Calculated properties

formula	symmetry	case	measured	functional	remark	result
Sc7As2Te2	Imm2	neutral Te vacancy (VTe) (7-fold site), cell size N_atoms = 33	-	r2SCAN	-	mean radial shift ⟨Δr⟩ of the defect's first neighbours (negative if inward) -0.069 Å; maximum host-atom displacement Δr_max 0.107 Å
BiGaZr6	Pm-3	-	-	GAM	-	electronic DOS in a window of about ±0.4 eV centered on the Fermi energy 1.250 states/eV per atom
Sr2AgCu3Sb4	C222	-	-	r2SCAN	-	electronic DOS in a window of about ±0.4 eV centered on the Fermi energy 0.292 states/eV per atom
AlGa5Sc2	Pbam	neutral Sc vacancy (VSc), 32-site supercell, all Δμ = 0 relative to the elemental phases	-	PET-MAD-S 1.6 (machine-learned potential)	-	E_form 2.45 eV
Fe4Ge(1 1 0) slab	I4/m	film 8.7 angstroms in thickness	-	r2SCAN	-	calculated Eg 0.00 eV
AlFe2Zr	Immm	-	-	r2SCAN	doubtful: the cells may be in different spin or electronic states, so their differences needn't come from the stated change	net magnetization 1.13 Bohr magnetons per atom
IrIBr2	C2	-	-	HSE06	doubtful: it includes the strain energy of another functional's geometry	formation energy per atom -0.48 eV per atom
A15 V3Si	Pm-3n	-	volume = 13.03 Å³/atom (diffraction)	PBEsol	-	average volume per atom 12.6 Å³ per atom
Zn2Hg2CdSe5	F222	-	-	r2SCAN+D3(BJ)	-	calculated largest energy gap near the Fermi level 0.480 eV; calculated E_gap (HOMO-LUMO) 0.480 eV
CrRu3	Pmmn	(100) surface, 8.4 Å film	-	vdW-DF3-opt1	-	electronic DOS in a window of about ±0.2 eV centered on the Fermi energy 1.122 states/eV per atom
Al3Cu7Ag2(0 1 0) slab	Imm2	film 5.5 angstroms in thickness	-	PBEsol	-	electronic DOS in a window of about ±0.2 eV centered on the Fermi energy 0.368 states/eV per atom
Cd8S7Se	Pmm2	neutral S-on-Cd antisite defect (SCd) (site 5 of 6), 32-site supercell, all Δμ = 0 relative to the elemental phases	-	MACE-MPA-0 (machine-learned potential)	-	E_form 2.88 eV
Ta2NiO6(1 0 0) slab	P4_2/mnm	film 9.5 angstroms in thickness	-	HSE06	-	ionisation energy 8.71 eV
Al8NiY2	P4/mmm	neutral Al vacancy (VAl) (site 2 of 3), 33-site supercell, all Δμ = 0 relative to the elemental phases	-	r2SCAN+SOC	-	E_form 1.59 eV
AgIr2Mg6	P-3m1	Cd on the Mg site (CdMg) (next to 4 Ir and 10 Mg), site fraction 1/24	-	OFR2	doubtful: it includes the strain energy of another functional's geometry	substitution energy E_sub 0.16 eV
Cs2SiS3	C2/m	-	-	HSE06	-	calculated largest energy gap near the Fermi level 4.047 eV; calculated E_gap (HOMO-LUMO) 4.047 eV